* Pt3S4TeSe (Cm): HISS calculated bandgap energy 0.8 eV
* palladium (Fm-3m, No. 225), under biaxial strain of -1.5% in the (111) plane: r2SCAN calculated bandgap energy 0.0 eV [lab value: unstrained Pd (Fm-3m): band gap 0 eV (a metal, no gap)]
* LHO (C2/m, No. 12): DD-r2SCANH calculated bandgap energy 6.9 eV [lab value: La2Hf2O7 (amorphous): optical gap 5.43 eV (film, indirect, annealed at 850 C, transmittance Tauc plot)]
* Hg2Zn4S5Se (R3m, No. 160): CAM-B3LYP calculated bandgap energy 4.1 eV
* KBaSc2O6 (P4/mmm, No. 123): PBEsol calculated bandgap energy 0.0 eV
* GaSbSeTe2 (C2/m, No. 12): HSE06+D3(BJ) (remark: doubtful: it relaxed to a cell whose proportions differ from the given one's by over 8%) calculated bandgap energy 0.2 eV
* AlB3N4 (P-4m2), +3% uniaxial strain along [110]: DD-RSH-CAM calculated bandgap energy 5.4 eV
* Ga3PAs2 (P3m1, No. 156): HSE06 calculated bandgap energy 1.7 eV
* cesium hexafluorobromate(V) (R-3m, No. 166), under biaxial strain of +0.75% in the (11-20) plane: LDA calculated bandgap energy 3.4 eV
* NaCl-type cadmium monosulfide: HSE06 calculated bandgap energy 1.2 eV [lab value: CdS (phase not stated): band gap 2.4 eV (bulk macrocrystals)]
* MgSe2 (Pnnm): SCAN0 calculated bandgap energy 3.0 eV
* ordered Ga0.8Al0.2As0.6Sb0.4 (R3m, No. 160): HISS calculated bandgap energy 0.7 eV
* Au2BrI (P-421m), at 2 GPa: HSE06+D3(BJ) calculated bandgap energy 2.1 eV
* BaPtAlSn2 (Imm2, No. 44), constrained to the BaPtInSn2 lattice: r2SCAN calculated bandgap energy 0.0 eV
* MnGaGe (P4/nmm, No. 129): rVV10 calculated bandgap energy 0.0 eV
* SnZn4Se5 (Imm2, No. 44): PBEsol calculated bandgap energy 0.7 eV
* Zr6Si2P (P-62m, No. 189), constrained to the Zr6Al2P lattice: PBEsol calculated bandgap energy 0.0 eV
* ordered BeCdSe0.5S1.5 (Pm, No. 6): r2SCAN calculated bandgap energy 2.5 eV
* MgAg2GeS4 (P-42m, No. 111): HSE06 calculated bandgap energy 1.7 eV
* Li2H6PtO6 (P-3): QSGW calculated bandgap energy 6.6 eV
* BaZrAs2O8 (C2/m, No. 12), constrained to the BaTiAs2O8 lattice: HSE06 calculated bandgap energy 5.9 eV
* AsBi3P2 (Cm): r2SCANh calculated bandgap energy 0.7 eV
* Ba3In4O9 (R-3, No. 148): HSE06 calculated bandgap energy 3.1 eV
* Ti3NiPd2Ge3 (Amm2, No. 38), uniaxial strain ε = +4.5% along [100]: HSE06 calculated bandgap energy 0.0 eV
* LuRhH6 (R-3m, No. 166): TASK calculated bandgap energy 1.6 eV
* RbYIn2Br6 (R3, No. 146): HSE06 calculated bandgap energy 3.7 eV
* GeSi9 (R3m): HISS calculated bandgap energy 1.3 eV
* cubic double perovskite strontium aluminum niobate, uniaxial strain ε = +3% along [111]: M08-HX calculated bandgap energy 7.5 eV
* calcium monotelluride (P6_3/mmc, No. 194): RS-DDH calculated bandgap energy 2.7 eV [lab value: CaTe (Fm-3m): optical gap 4.1 eV]
* ordered Sn0.3Ge0.6Si0.1 (R3m, No. 160): LDA calculated bandgap energy 0.0 eV
* AuCuGa2O4 (P-6m2, No. 187): DD-r2SCANH calculated bandgap energy 1.8 eV
* ruthenium diboride (Pmmn, No. 59): optB86b-vdW calculated bandgap energy 0.0 eV [lab value: band gap 0 eV (a metal, no gap)]